Calculated properties

According to r2SCAN+D3(BJ), HfSnS4 (P-3m1) has an a-axis length of 3.639 Å and a unit-cell parameter c of 11.81 Å.

According to DFT (PBEsol), a S substitutional on Se (3-fold site) in As5SbSe2Te7 (P3m1) (sublattice concentration 1/6) has an a-axis length of 4.010 Å, a unit-cell parameter c of 28.56 Å, an average bond length at the dopant site (3 nearest neighbors) of 2.561 Å and a relative change in volume per atom of -0.424 %.

At the DFT (PBEsol) level, TiNi3Al2 (P-3m1) shows an a-axis length of 4.095 Å, a unit-cell parameter c of 5.021 Å, a mass density of 6.330 g/cm^3, a ⟨dNN⟩ of 2.494 Å and a closest atom–atom distance of 2.492 Å.

According to PBE+D3(BJ), niobium diselenide (P63/mmc) has an a-axis length of 3.419 Å and a unit-cell parameter c of 12.55 Å. Measurements on it find a = 3.45 Å (2H).

At the DFT (PBEsol) level, ordered Ge0.375Si0.625 (Amm2) (+1% in-plane biaxial strain, (100)-oriented (pseudocubic {110})) shows an a-axis length of 3.885 Å, a cell parameter along the b axis of 7.875 Å and a unit-cell parameter c of 11.12 Å.

At the rev-vdW-DF2 level, RuFeCl6 (R3) shows an a-axis length of 5.991 Å, a unit-cell parameter c of 16.77 Å, a mass density of 3.533 g/cm^3, a ⟨dNN⟩ of 2.352 Å and an avg. interlayer spacing of 5.588 Å.

At the DFT (PBE) level, lutetium niobate (P2/c) shows an a-axis length of 5.048 Å, a cell parameter along the b axis of 5.411 Å, a unit-cell parameter c of 5.224 Å, a mass density of 7.758 g/cm^3, a ⟨dNN⟩ of 1.963 Å and an interaxial angle β in the conventional cell of 95.31 °.

According to r2SCAN meta-GGA, a Pb substitutional on Al in AlBN2 (Pmc21) (sublattice concentration 1/8) has an a-axis length of 2.854 Å, a cell parameter along the b axis of 5.107 Å, a unit-cell parameter c of 4.621 Å, an average bond length at the dopant site (4 nearest neighbors) of 2.177 Å and a relative change in volume per atom of 4.711 %.

At the DFT (PBE) level, a Sr substitutional on K in KNaSe (F-43m) (25% Sr doping) shows an a-axis length of 7.443 Å, an average bond length at the dopant site (4 nearest neighbors) of 3.013 Å and a relative change in volume per atom of 3.325 %.

At the DFT (PBEsol) level, CoPd (P-6m2) shows an a-axis length of 2.653 Å, a unit-cell parameter c of 4.186 Å, a mass density of 10.76 g/cm^3, a ⟨dNN⟩ of 2.594 Å and a closest atom–atom distance of 2.594 Å.

According to DFT (PBE), α-lithium gallate has an a-axis length of 2.947 Å, a unit-cell parameter c of 14.62 Å, a mass density of 4.923 g/cm^3, a ⟨dNN⟩ of 2.060 Å and an average bond length from Ga to its 6 closest atoms of 2.024 Å. When it is measured, a = 2.911, c = 14.47 Å (α, trigonal). When LiGaO2 (orthorhombic, Pna21) is measured, the density is 4.175 g/cm³.

At the r2SCAN meta-GGA level, ordered Pt2Ge0.25Si0.75 (C2/m) shows an a-axis length of 8.241 Å, a cell parameter along the b axis of 11.18 Å, a unit-cell parameter c of 4.121 Å and an interaxial angle β in the conventional cell of 94.62 °.

According to PBE+D3(BJ), CrAlO2Cl2 (Pmm2) has an a-axis length of 3.161 Å, a cell parameter along the b axis of 3.783 Å and a unit-cell parameter c of 7.805 Å.

According to PBE+D3(BJ), ScSbSeTe2 (R3m) has an a-axis length of 4.078 Å and a unit-cell parameter c of 29.31 Å.

At the DFT (PBEsol) level, blue gold (AuIn2) shows an a-axis length of 6.530 Å, a mass density of 10.18 g/cm^3, a ⟨dNN⟩ of 2.827 Å and a closest atom–atom distance of 2.827 Å. In experiments on it, a = 6.5 Å (C1 (fluorite or antifluorite type)) and the density is 10.3 g/cm³.

At the DFT (PBEsol) level, LaMnSi2 (Cmcm) (with -1% equibiaxial strain applied parallel to (010)) shows an a-axis length of 4.066 Å, a cell parameter along the b axis of 17.67 Å and a unit-cell parameter c of 3.952 Å. In the lab, LaMnSi2 (Cmcm) shows a = 4.191, b = 17.68, c = 4.073 Å (powder X-ray diffraction, on the paper's own axes).

According to DFT (PBE), Ru3IrO8 (Pmmm) has an a-axis length of 3.139 Å, a cell parameter along the b axis of 6.399 Å and a unit-cell parameter c of 6.400 Å.

According to DFT (PBEsol), gallium arsenide (I-4m2) (with -3% equibiaxial strain applied parallel to (001)) has an a-axis length of 3.883 Å.

At the r2SCAN meta-GGA level, Sc substituting for Hf in D023 HfAl3 (I4/mmm) (1 in 10) shows an a-axis length of 3.979 Å, a unit-cell parameter c of 17.07 Å, an average bond length at the dopant site (12 nearest neighbors) of 2.887 Å and a relative change in volume per atom of 0.239 %.

According to DFT (PBE), shandite-type Ni3Sn2S2 has an a-axis length of 5.555 Å and a unit-cell parameter c of 13.22 Å. Experiment gives it a = 5.465, c = 13.196 Å (powder X-ray diffraction).

At the DFT (PBEsol) level, CdHg2Te3 (C2) shows an a-axis length of 7.773 Å, a cell parameter along the b axis of 4.526 Å, a unit-cell parameter c of 10.20 Å and an interaxial angle β in the conventional cell of 92.00 °.

At the r2SCAN meta-GGA level, a substitutional Na impurity in α-zirconium (sublattice concentration 1/36) shows an a-axis length of 3.247 Å, a unit-cell parameter c of 5.153 Å, an average bond length at the dopant site (12 nearest neighbors) of 3.238 Å and a relative change in volume per atom of 0.128 %.

At the DFT (PBEsol) level, an Ag substitutional on Ru (site 2 of 3) in Ru5Ir (P-6m2) (20% Ag doping) shows an a-axis length of 2.707 Å, a unit-cell parameter c of 13.23 Å, an average bond length at the dopant site (12 nearest neighbors) of 2.784 Å and a relative change in volume per atom of 4.092 %.

At the DFT (PBEsol) level, cubic trivanadium silicide shows an a-axis length of 4.663 Å. In the lab, it shows a = 4.719 Å (cubic, single crystal, 80 K, plastically deformed under 10%, 24.9 at% Si, Kossel X-ray diffraction).